Task: estimate the PET-OMat-S (machine-learned potential) result for ZrSn (space group Cmcm).
Answer: E_f -0.46 eV atom⁻¹

Q: What does B1WC give for Sb2S2Se (space group R3m)?
A: The computed band gap Eg is 0.67 eV.
Experiment gives Sb2S2Se (alloy, Pnma) a band gap of 1.42 eV (film, optical transmission).

Task: estimate the SevenNet-l3i5 (machine-learned potential) result for BaAgAlGa2 (space group Imm2).
Answer: bulk elastic modulus 50 GPa

Q: What does EAM (force field) give for fcc copper?
A: The bulk elastic modulus is 139 GPa.
In experiments on it, the bulk modulus is 137 GPa (fcc, 298 K).

Q: What does PBEsol give for CoNiAl2 (space group Pmma) (-1% biaxial strain in the (010) plane)?
A: The density of states within about 0.2 eV of the Fermi energy is 0.610 states/eV per atom, the strain energy is 1.585 meV/atom and the average in-plane normal stress (+ tensile, − compressive) is -2.007 GPa.

Task: estimate the HSE06 result for NiBiNO (space group P4/nmm) (at 12 GPa).
Answer: computed band gap Eg 0.00 eV

Task: estimate the r2SCAN result for Al5GaN5As (space group P1) (+2.4% biaxial strain in the (001) plane, other dimensions held).
Answer: me* 0.24 mₑ

Task: estimate the r2SCAN result for Au2AgSn4 (space group R-3m) (at 4.5 GPa).
Answer: volumetric change -5.069 %

Task: estimate the LDA result for NbVS2Se2 (space group P-3m1) (remark: doubtful).
Answer: elastic stiffness coefficient c44 26.32 GPa and ν (Hill average) 0.200

Q: What does LAK give for Ru3Ga (space group Fm-3m)?
A: The magnetic moment is 0.74 μB/atom.

Task: estimate the r2SCAN result for Pd2CuIn4 (space group C2/m) (at 1 GPa).
Answer: volume 19.8 Å3/atom

Q: What does r²SCAN+D3(BJ) give for CdI2-type tin diselenide?
A: The E_f is -0.44 eV atom⁻¹.
When it is measured, the formation enthalpy is -124.7 kJ/mol (298 K).

Task: estimate the GW (G0W0 from HSE06) result for Sc2GaAlN4 (space group I-4) (-1.5% uniaxial strain along [110]).
Answer: computed band gap Eg 4.20 eV

Q: What does PBEsol give for SrTiO3 (space group I4/m) (-1% biaxial strain in the (001) plane)?
A: The lattice strain perpendicular to the (001) planes is 0.552 %.

Task: estimate the PET-MAD-S 1.6 (machine-learned potential) result for Ca5Bi2O2 (space group P4/mmm) (+2.4% biaxial strain in the (001) plane).
Answer: volume 25.2 Å3/atom

Q: What does r2SCAN give for CsRbK2Sr4Bi4 (space group I4mm) (-0.8% biaxial strain in the (001) plane)?
A: The me* is 0.19 mₑ.

Task: estimate the r²SCAN+D3(BJ) result for C4H16Cl6N2Pt (space group Immm) (-2.4% uniaxial strain along [100]).
Answer: cell parameter a 6.786 angstrom, unit-cell edge length b 9.954 angstrom, lattice parameter c 11.26 angstrom, mass density 2.183 g/cm3, average nearest-neighbor distance 1.374 angstrom and smallest first-neighbour distance of platinum 2.331 angstrom

Q: What does HSE06+D3 give for C3H9ClSn (space group P21/m)?
A: The mass density is 1.953 g/cm3, the average nearest-neighbor distance is 1.257 angstrom, the cell parameter a is 6.243 angstrom, the unit-cell edge length b is 7.854 angstrom, the lattice parameter c is 6.912 angstrom and the lattice angle β of the conventional cell is 90.56 °.

Q: What does MACE-MPA-0 (machine-learned potential) give for TlPtSbO6 (space group P312)?
A: The E_f is -1.07 eV atom⁻¹.

Q: What does Stillinger-Weber (force field) give for Cd2Zn3Se5 (space group I-4m2) (+3.6% biaxial strain in the (001) plane)?
A: The volume is 25.5 Å3/atom.

Q: What does GFN1-xTB (tight binding) give for Ag7Pb (space group Fm-3m)?
A: The volume is 19.4 Å3/atom.

Q: What does HSE06 give for SnSeTe (space group I212121) (remark: doubtful: two programs disagree under PBEsol)?
A: The volume is 37.1 Å3/atom.

Task: estimate the LDA result for C14H12N2S4 (space group P-1) (remark: doubtful: it includes the strain energy of another functional's geometry).
Answer: E_f 0.03 eV atom⁻¹

Q: What does vdW-DF3-opt1 give for BaPbTa2S6 (space group P4/mmm)?
A: The computed band gap Eg is 0.00 eV.

Q: What does AM05 give for ZrMn2Pd9 (space group P4/mmm)?
A: The magnetic moment is 0.70 μB/atom.

Q: What does optB86b-vdW give for strontium arsenide (Sr3As2) (space group R-3c) (remark: doubtful: it includes the strain energy of another functional's geometry)?
A: The E − E(P-3m1) is 41.95 meV/atom.

Q: What does LDA give for Sc2FeZn4Ge2 (space group I4/mmm) (spins ferromagnetic)?
A: The density of states within about 0.4 eV of the Fermi energy is 0.509 states/eV per atom, the DOS spin polarization near EF is -33.00 % and the largest atomic spin magnetic moment is 2.354 μB.

Task: estimate the r2SCAN result for Nb4Au3 (space group P6/mmm).
Answer: bulk elastic modulus 192 GPa

Task: estimate the M06-2X result for Cs2SeS2 (space group Cmc21) (-2% uniaxial strain along [001]).
Answer: computed band gap Eg 4.43 eV

Q: What does HSEsol give for YSeH (space group P-6m2)?
A: The E_onset (α = 10 μm⁻¹) is 3.590 eV, the reflectance at 589 nm is 24.47 %, the refractive index at a wavelength of 589 nm is 2.958, the k at 589 nm is 0.000, the refractive index at a wavelength of 193 nm is 2.153 and the k at 193 nm is 2.477.

Q: What does optB88-vdW+SOC give for CeNiAlGa3 (space group Cmcm)?
A: The computed band gap Eg is 0.00 eV.

Q: What does r2SCAN give for Ba3Sr3Pb2SbGe3 (space group C2)?
A: The mass density is 5.670 g/cm3, the average nearest-neighbor distance is 3.172 angstrom, the cell parameter a is 10.31 angstrom, the unit-cell edge length b is 12.26 angstrom, the lattice parameter c is 6.771 angstrom and the lattice angle β of the conventional cell is 102.2 °.